Simulation summary

formula; symmetry; case; theory; remark; result; lab value
tetragonal MnCu2Ag2ZnAl2; P4/mmm, tetragonal; superlattice with a 2 + 2 repeat; PET-OMat-S (machine-learned potential); -; "Hill shear modulus 31.22 GPa; E_VRH 85.15 GPa; elastic stiffness constant C11 163.6 GPa; elastic stiffness constant C12 52.76 GPa; elastic stiffness constant C13 99.58 GPa; elastic stiffness constant C33 109.1 GPa"; -
monoclinic Pd3AuIn; C2/c, monoclinic; -; DFT-HSE06; -; volume per atom 16.3 Å³ per atom; -
trigonal Fe2Ga; P-3m1, trigonal; -; DFT-r2SCAN; -; net magnetic moment μ 1.66 μB per atom; -
trigonal ordered Mo0.5W0.5Al5; P312, trigonal; superlattice with a 1 + 1 repeat; AM05; -; DOS near EF (about ±0.4 eV) 0.191 states/eV per atom; -
cubic MoMnFeGa; F-43m, cubic; -; DFT-PBEsol; -; volume per atom 12.2 Å³ per atom; -
orthorhombic Cd4MgHgSe4Te2; Pmn2_1, orthorhombic; superlattice with a 2 + 2 repeat; PET-MAD-S 1.6 (machine-learned potential); -; bulk modulus K 43 GPa; -
tetragonal CdY3Al2; P4/mmm, tetragonal; -; DFT-HSE06; -; E_f -0.47 eV atom⁻¹; -
Nb2IrPtSi2; P21/c; 2 + 2 superlattice; DFT-PBEsol; -; E_f -0.89 eV atom⁻¹; -
CaIrPtGe2; P4/nmm; -; DFT-r2SCAN; -; E_f -0.80 eV atom⁻¹; -
orthorhombic Li2MnBr2Cl2; Cmmm, orthorhombic; superlattice with a 1 + 1 repeat; HISS; -; net magnetic moment μ 0.71 μB per atom; -
orthorhombic ordered CsCuS0.5Se0.5; Amm2, orthorhombic; -; DFT-HSE06; -; average electron effective mass 0.43 m₀; -
Cs2MnCdBr6; P-6m2; 2 + 2 superlattice; r²SCAN+rVV10; not the ground state; E_f -1.75 eV atom⁻¹; -
SrCaVO3; P2/m; 1 + 1 superlattice; MACE-MPA-0 (machine-learned potential); not the ground state; bulk modulus K 119 GPa; -
MnFeIr4Co2; Pmmm; 2 + 2 superlattice; DFT-PBEsol; "not the ground state; doubtful"; "theoretical density 16.72 g/cc; average distance from each atom to its closest neighbor 2.578 Å; a 3.567 Å; b 3.727 Å; c 14.91 Å; mean interatomic distance between manganese and its 12 nearest neighbouring atoms 2.599 Å"; -
triclinic ordered RhSn0.5Si0.5S; P-1, triclinic; superlattice with a 4 + 4 repeat; DFT-PBEsol; -; E_f -0.60 eV atom⁻¹; -
A15 trimolybdenum silicide; Pm-3n, cubic; -; r²SCAN+SOC; -; volume per atom 14.6 Å³ per atom; volume 14.64 Å³/atom (diffraction)